First-principles data

Ni8P in I4/mmm by PBEsol → theoretical band gap E$_g$ 0.00 eV
BaPbTi$_2$O$_6$ in Pmm2, No. 25 by evGW0@r²SCAN → theoretical band gap E$_g$ 4.46 eV
Ag$_4$CuNiAl$_2$Te$_8$ in C2, No. 5 by PBEsol → theoretical band gap E$_g$ 0.00 eV
B$_2$NP in P-4m2, No. 115 by HSE06 → theoretical band gap E$_g$ 2.10 eV
As$_2$S$_2$Se in P2$_1$/c, No. 14, two-dimensional (2D) nanosheet, thickness of 2 layers by rMGGAC → theoretical band gap E$_g$ 2.39 eV; vs experiment: bulk As2S2Se (amorphous): optical gap = 1.79 eV (298 K, glass; edge at 15% transmission, 0.178 cm thick (absorption about 8 cm-1), optical transmission)
Ca$_2$Pd$_3$Sb$_2$ in C2/m, No. 12 by HISS → theoretical band gap E$_g$ 0.00 eV
WCu$_4$Al$_3$ (110) surface in P4/mmm, No. 123, 7.8 Å thick by PBEsol → theoretical band gap E$_g$ 0.00 eV
Ga$_5$Al$_7$ (100) surface in C2/m, No. 12, 13.1 Å thick by PBEsol → theoretical band gap E$_g$ 0.00 eV
Li$_2$RuBr$_6$ in R-3, No. 148 by r²SCAN+rVV10 → theoretical band gap E$_g$ 0.00 eV
Sc4ZrN4 in I4/m by HISS → theoretical band gap E$_g$ 0.00 eV
BeSn$_2$ZnTe$_4$ in P-1, No. 2 by r2SCAN → theoretical band gap E$_g$ 0.00 eV
PdSeS in P2$_1$3, No. 198 by TPSS → theoretical band gap E$_g$ 0.00 eV; vs experiment: PdSeS (PdS2 type): band gap = 0.65 eV
germanium phosphide in R3m, No. 160, two-dimensional (2D) nanosheet, thickness of 2 layers by r²SCAN+D3(BJ) → theoretical band gap E$_g$ 0.91 eV; vs experiment: bulk GeP (C2/m): band gap = 0.9 eV
rhombohedral sodium azide by LAK → theoretical band gap E$_g$ 4.62 eV
Sc$_4$Rh$_2$Ga (0001) surface in R-3m, No. 166, 21.8 Å thick by HSE06 → theoretical band gap E$_g$ 0.00 eV
Sc$_2$CoIn (110) surface in P4/mmm, No. 123, 8.9 Å thick by PBEsol+DMFT → theoretical band gap E$_g$ 0.00 eV